First-principles data

Formula & Symmetry & Functional & Result & expt. \\
\hline
ordered Hg₀.₄Cd₀.₆Te₀.₂S₀.₈ & I-4m2 & HSE06 & calculated E_g^dir 0.67 eV; calculated E_g (with SOC) 0.49 eV & - \\
Na₂CrO₃ & Cc & r²SCAN & calculated E_g^dir 1.44 eV & - \\
LiNbO₂ & P6₃/mmc & HSE06 & calculated E_g^dir 2.44 eV; calculated E_g (with SOC) 2.38 eV; density ρ 5.81 g/cc; formation energy with respect to competing phases -118 meV/atom & - \\
beta-In2Se3 & R-3m & HSE06 & calculated E_g^dir 1.00 eV; calculated E_g (with SOC) 0.57 eV & smallest direct gap = 1.16 eV (β, in the basal plane, 300 K, E perpendicular to c, absorption), band gap = 1.31 eV (β) \\
Ni₃Al₄O₉ & C2/m & HSE06 & calculated E_g^dir 4.85 eV & - \\
Ca₃SiO & I4₁/a & HSE06 & calculated E_g^dir 0.29 eV & Ca3SiO (Pnma): band gap = 0.87 eV (powder, diffuse reflectance) \\
alpha-EuB₂O₄ & - & HSE06 & calculated E_g^dir 2.47 eV & - \\
Bi₃O₂S₂I & P4nc & HSE06 & calculated E_g^dir 1.77 eV & - \\